Simulation summary

MACE-MPA-0 (machine-learned potential) predicts that rhombohedral Li2NbO6Ta in R-3, rhombohedral (remark: without LO-TO splitting) has a top optical phonon of 883 cm-1.
GGA-PBE predicts that monoclinic AlGaN3Y in P2_1, monoclinic (+1.6% strain applied along the [010] axis) has a hole mass (harmonic mean over directions) of 1.326 m_e, an energy relative to the unstrained cell of 1.803 meV/atom and a uniaxial stress, positive in tension of 2.864 GPa.
GGA-PBE predicts that orthorhombic Cr3HfN5Zr in Imm2, orthorhombic has a calculated band gap of 0.00 eV.
PET-MAD-S 1.6 (machine-learned potential) gives hexagonal HfZr in P-6m2, hexagonal (+1% equibiaxial strain in (0001)) a volume of 23.4 Å³/atom.
GGA-PBEsol predicts that NaS in Pm-3m has a density of states within about 0.2 eV of the Fermi level of 0.859 states/eV per atom, a mean Fermi velocity of 5.186 10⁵ m/s and an energy relative to the P63/mmc structure of 353.2 meV/atom.
PBE+D3(BJ) gives trigonal Al3As2P in P3m1, trigonal a hole mass (harmonic mean over directions) of 0.273 m_e.
PBE+D3(BJ) predicts that orthorhombic Cl2N2TiZr in Pmm2, orthorhombic has a volume of 18.0 Å³/atom.
GGA-PBEsol gives orthorhombic Co2NiSi6 in Immm, orthorhombic an energy of formation of -0.57 eV/atom.
GGA-PBE predicts that cubic Al3Ta in Pm-3m, cubic (lattice fixed to that of TaIr3) has a density of states within about 0.2 eV of the Fermi level of 0.514 states/eV per atom and a mean Fermi velocity of 5.873 10⁵ m/s.
GGA-PBE gives tetragonal Al8Cu4Y in I4/mmm, tetragonal a volume of 15.3 Å³/atom.
GGA-PBE predicts that B2 MnPd in Pm-3m, cubic (remark: not the ground state) has a density of states within about 0.2 eV of the Fermi level of 0.562 states/eV per atom, a spin polarisation near the Fermi level of -51.37 % and a largest spin moment on one atom of 3.846 μB. As measured, MnPd (CuAuI type, P4/mmm) has an ordered moment of 4.4 μB (for Mn, 298 K, neutron diffraction).
DFT-LDA predicts that t-HfO2 (-2.4% equibiaxial strain in (001)) has an energy relative to the unstrained cell of 25.28 meV/atom and a mean in-plane stress, positive in tension of -16.61 GPa.
MACE-MPA-0 (machine-learned potential) gives ScAl3O6 in R3 a shear modulus (Hill average) of 100.7 GPa, a Young's modulus (Hill average) of 249.4 GPa, an elastic constant C11 of 388.6 GPa, an elastic constant C12 of 151.4 GPa, an elastic constant C13 of 51.47 GPa and an elastic constant C33 of 231.1 GPa.
HSE gives orthorhombic Al2InN3 in Immm, orthorhombic a calculated band gap of 3.81 eV.
GGA-PBEsol gives A-type O3Y2 (lattice fixed to that of Gd2O3) a mean distance to the nearest neighbour of 2.295 Å and a mean distance from the Y site to its 7 nearest neighbours of 2.393 Å.
PBE0 gives InGaN2 in P3m1 a calculated band gap of 2.15 eV. Experimentally, In0.5Ga0.5N (alloy, wurtzite, P63mc) has a band gap of 1.75 eV (film, 295 K, optical absorption).
MACE-MPA-0 (machine-learned potential) predicts that rhombohedral C2NbTa in R-3m, rhombohedral has an energy relative to the P3m1 order of 2.186 meV/atom.
GGA-PBEsol gives orthorhombic CaHf2O6Pb in Pmm2, orthorhombic (at 6 GPa) a lattice constant a of 4.022 Å, a lattice constant b of 5.701 Å, a lattice constant c of 5.814 Å, a density of 8.724 g/cm³, a mean distance to the nearest neighbour of 2.067 Å and a mean distance from the Pb site to its 12 nearest neighbours of 2.903 Å.
GGA-PBE predicts that orthorhombic BCo in Pnma, orthorhombic (+2% [100] uniaxial strain, lateral dimensions fixed) (remark: doubtful) has a density of states within about 0.2 eV of the Fermi level of 0.224 states/eV per atom.
GGA-PBEsol predicts that orthorhombic CoIrMoNi in Pmmm, orthorhombic ([100], [001] shear strain component = +3%) has a mean distance to the nearest neighbour of 2.569 Å, a shortest distance from Ir to its first shell of neighbours of 2.569 Å and a longest distance from Ir to its first shell of neighbours of 2.649 Å.
SevenNet-0 (machine-learned potential) gives tetragonal AlLiO6Ti2 in P4/mmm, tetragonal an energy of formation of -2.29 eV/atom.
PET-MAD-S 1.6 (machine-learned potential) predicts that BAl3Sb4 in P-4m2 has a bulk modulus of 59 GPa.
PBE+D3(BJ) predicts that monoclinic SSeW in Cm, monoclinic (-0.8% equibiaxial strain in (100)) (remark: doubtful) has a mean electron mass of 0.45 m_e.
AM05 predicts that wurtzite CdSe in P63mc has a bulk modulus of 49 GPa. Measurements on CdSe (P63mc) find a bulk modulus of 53 GPa.
PET-OMat-S (machine-learned potential) predicts that TiCu in P-6m2 (remark: without LO-TO splitting) has a top optical phonon of 247 cm-1.
GGA-PBE gives trigonal CoCu4Si3 in P-31m, trigonal a net moment of 0.00 μB/atom.
PW91 gives trigonal AsGa4N2P in P3m1, trigonal (+1.5% strain applied along the [0001] axis) a density of states within about 0.2 eV of the Fermi level of 0.081 states/eV per atom.
MACE-MPA-0 (machine-learned potential) predicts that rhombohedral AsGaInN in R3m, rhombohedral (at 2 GPa) has a volume of 19.0 Å³/atom.
GW (G0W0@PBE) gives tetragonal Al2GaN4Sc in P-42m, tetragonal a calculated band gap of 4.20 eV.
GGA-PBEsol gives hexagonal Ge3Hf3N8 in P-6, hexagonal (-1% equibiaxial strain in (0001)) a volume of 14.4 Å³/atom.
PET-MAD-S 1.6 (machine-learned potential) predicts that monoclinic GeSSe in Pc, monoclinic has a bulk modulus of 23 GPa.
DFT-LDA predicts that tetragonal AlInSb2 in P-4m2, tetragonal has a volume of 30.6 Å³/atom.